Computed values

We ran r2SCAN+U on LuCu6Ta7O22 in R-3, rhombohedral and found that its net magnetic moment is 0.00 μB per atom. When D019 Ti3In in P63/mmc, hexagonal is calculated with DFT-PBEsol, the density is 6.15 g/cm³, the energy above competing phases is -26 meV/atom and the states at Fermi level is 0.76 per eV per atom. We ran DFT-r2SCAN on SrHfGeO5 in C2/c, monoclinic and found that its volume is 14.0 Å³ per atom. We ran DFT-r2SCAN on Ti3NiPd2O in Fd-3m and found that its shear modulus is 78 GPa and its Young's modulus is 208 GPa. When Al4Si4C7 in R-3m, rhombohedral (pair: Al Si) is calculated with a learned potential, in random cells that it relaxed and DFT didn't, the ordering energy by a learned potential, in cells that it relaxed and DFT didn't is 132 meV per atom. When Tl3Ge3S2 in P-3m1 is calculated with r2SCAN+rVV10, the density is 6.87 g/cm³, the energy above competing phases is 37 meV/atom and the cohesive energy is 3.43 eV/atom. We ran DFT-HSE06 on rhombohedral LaCoO3 and found that its volume is 10.9 Å³ per atom. In experiments on LaCoO3 (Pm-3m), the volume is 11.15 Å³/atom (diffraction). We ran AMSET without the carriers' screening of phonons (r2SCAN's bands fitted to HSE06's, with spin-orbit coupling) on KMo2O4 in P1, triclinic (temperature: 900, bands: hse06, carriers: electrons, doping: 19) and found that its mobility of electrons at 900 K by AMSET is 4 cm²/(V s), its mobility of electrons at 900 K by AMSET along the second-best axis is 0.0 cm²/(V s), its share of polar phonons in the pure crystal's scattering of electrons at 900 K is 94 %, its rate at which polar phonons scatter electrons in the pure crystal at 900 K is 493.8 per ps, its mobility with 10¹⁹ electrons per cm³ at 900 K by AMSET is 4 cm²/(V s) and its conductivity with 10¹⁹ electrons per cm³ at 900 K by AMSET is 7 S/cm. We ran DFT-r2SCAN on BaSr2HgHf2Zr2O12 in C2, monoclinic and found that its volume is 13.8 Å³ per atom. When NaLi3Be2F8 in Pmma, orthorhombic is calculated with r2SCAN, of the electrons alone, at long wavelengths, the birefringence is 0.004 and the refractive index is 1.366. When YFeO3 in P63cm, hexagonal is calculated with r2SCAN+U (remark: the magnetic order is undecided), the largest atomic moment is 3.86 μB, the magnetisation is 0.00 T and the lead of parallel spins over the best other order is -133 meV per magnetic atom. Measurements on YFeO3 (orthoferrite, Pnma) find a saturation magnetisation of 0.0105 T (single crystal). When the (11-23) surface of BiScO3 in R3c is calculated with DFT-r2SCAN, the surface energy is 1.09 J/m².